Task: estimate the r2SCAN result for Ce1 In1 (Pmmm, #47).
Answer: total magnetic moment per atom 0.0 μ_B/atom

Q: What does r²SCAN+rVV10 give for NaCl-type tin monoarsenide?
A: The density is 6.85 g/cm³, the energy relative to competing phases is -8 meV/atom, the cohesive energy is 3.35 eV per atom and the N(E_F) is 0.30 per eV per atom.

Q: What does isotropic Eliashberg theory in r²SCAN give for NiHg (Pm-3m)?
A: The superconducting critical temperature T_c (isotropic Migdal–Eliashberg, r2SCAN) is 0.0 K.

Task: estimate the r2SCAN result for CuZn3 (P63/mmc).
Answer: computed band-gap energy 0.0 eV

Q: What does r²SCAN+rVV10 with independent particles and r²SCAN+rVV10's gap, where absorption reaches 1 per μm give for Bi1 Ca2 Cl1 (R3̄m, #166) (gap: own, wavelength: 2000, thickness: 500)?
A: The photon energy at which the absorption coefficient reaches 1 μm⁻¹ is 1.04 eV.

Task: estimate the r2SCAN result for C2 Na2 O6 Zn1 (R3̄m, #166).
Answer: volume 11 Å³ per atom

Q: What does HSE06 give for cubic rubidium triiodoplumbate?
A: The computed band-gap energy is 1.8 eV.

Q: What does r2SCAN give for Na1 P1 Zn1 (P6₃/mmc, #194)?
A: The total magnetic moment per atom is 0.0 μ_B/atom.

Q: What does r2SCAN give for As1 Be1 Li1 (P4/nmm, #129)?
A: The ΔE_f is -0.6 eV per atom.

Q: What does PBEsol, harmonic give for Cu1 Na1 Te1 (P4/nmm, #129)?
A: The lowest Γ-point optical phonon frequency (PBEsol, negative if imaginary) is -27 cm-1, the highest Γ-point phonon frequency without LO-TO splitting (PBEsol) is 170 cm-1, the PBEsol frequency of the softest cell-doubling mode (negative values denote imaginary modes) is -31 cm-1, the most negative imaginary-mode wavenumber calculated with the PBEsol functional (0 if none) is -31 cm-1 and the highest phonon frequency calculated with PBEsol is 187 cm-1.

Q: What does r2SCAN give for In1 K1 Se2 (R3̄m, #166)?
A: The density is 4.73 g/cm³, the energy relative to competing phases is 56 meV/atom and the cohesive energy is 3.13 eV per atom.

Task: estimate the PET-OMat, quasi-harmonic to first order (on a structure that the potential relaxed and DFT didn't) result for L12 MgAl₃.
Answer: α_L (directional avg., 300 K, ML potential) 25.8 ppm/°C, Grüneisen γ (300 K, ML potential) 2.10, lattice thermal expansion coefficient (1/a)(da/dT) at 300 K with an ML potential 25.8 ppm/°C, coefficient of thermal expansion in the b direction at 300 K calculated with a machine learning interatomic potential 25.8 ppm/°C and MLIP-predicted c-axis CTE at 300 K 25.8 ppm/°C

Q: What does DD-r²SCANH with spin-orbit coupling give for La1 Se2 Tl1 (R3̄m, #166)?
A: The computed band-gap energy is 2.5 eV.

When ZrAs (P63/mmc) is measured, the volume is 20.16 Å³/atom (diffraction).
Q: What does PBEsol, at 300 K with vibrations give for zirconium monoarsenide (Fm3̄m, #225)?
A: The V(300 K) from PBEsol including phonons is 19.91 Å³ per atom.

Task: estimate the isotropic Eliashberg theory in r²SCAN result for Al3 Ba1 Zn1 (I4mm, #107).
Answer: superconducting critical temperature T_c (isotropic Migdal–Eliashberg, r2SCAN) 0.3 K

Q: What does r²SCAN+rVV10 give for the (110) Nb1 Ru1 Sb1 surface (F4̄3m, #216)?
A: The specific surface energy is 2.2 J/m^2.

Experimentally, Cd1 Se4 Sn1 Tl2 (I-42m) has a band gap of 1.39 eV (optical).
Q: What does HSE06 give for Cd1 Se4 Sn1 Tl2 (I4̄2m, #121)?
A: The computed minimum direct band gap is 1.11 eV.

Measurements on PbMoO4 (I41/a) find a density of 6.8 g/cm³ (wulfenite, specific gravity).
Q: What does r2SCAN give for scheelite-type lead molybdenum oxide?
A: The density is 6.79 g/cm³, the energy relative to competing phases is -87 meV/atom and the cohesive energy is 5.28 eV per atom.

Q: What does r2SCAN give for TaBeB (P-6m2)?
A: The ΔE_f is -0.7 eV per atom.

Experimentally, Cs2GeF6 (Fm-3m) has a highest zone-centre phonon of 614 cm⁻¹ (powder, Raman).
Q: What does r2SCAN give for caesium hexafluorogermanate (Fm3̄m, #225) (remark: without LO-TO splitting)?
A: The highest phonon wavenumber at q = 0 (without LO–TO splitting) is 598 cm-1.

Measurements on Ba3ZnNb2O9 (P-3m1) find a highest zone-centre phonon of 783.7 cm⁻¹ (powder, 295 K, Raman).
Q: What does r2SCAN give for barium zinc niobium oxide (P3̄m1, #164)?
A: The maximum zone-center phonon frequency without the nonanalytic correction is 784 cm-1, the frequency of the most intense Raman mode in the 120–400 cm⁻¹ range is 374 cm-1, the dS/dΩ of the strongest Raman line within 120–400 cm⁻¹ is 88.1 10⁻⁹ per cm and steradian, the total Raman dS/dΩ (non-LO modes, 120–400 cm⁻¹) is 118.4 10⁻⁹ per cm and steradian and the area of the most intense Raman band in the 120–400 cm⁻¹ range as a percentage of the full-spectrum area is 14 %.

Q: What does r²SCAN, of the electrons alone, at long wavelengths give for zinc fluorozirconate (Fm3̄m, #225)?
A: The refractive index n is 1.452 and the birefringence magnitude is 0.000.

Task: estimate the r2SCAN result for cubic tripotassium hexafluoroaluminate.
Answer: high-frequency dielectric constant ε_∞ 1.91, min. optical phonon freq. (Γ point) -83 cm-1 and frequency of the highest optical mode at the Γ point (LO–TO splitting included) 668 cm-1

Task: estimate the r2SCAN result for Ba2AlNbO6 (Fm-3m).
Answer: total magnetic moment per atom 0.0 μ_B/atom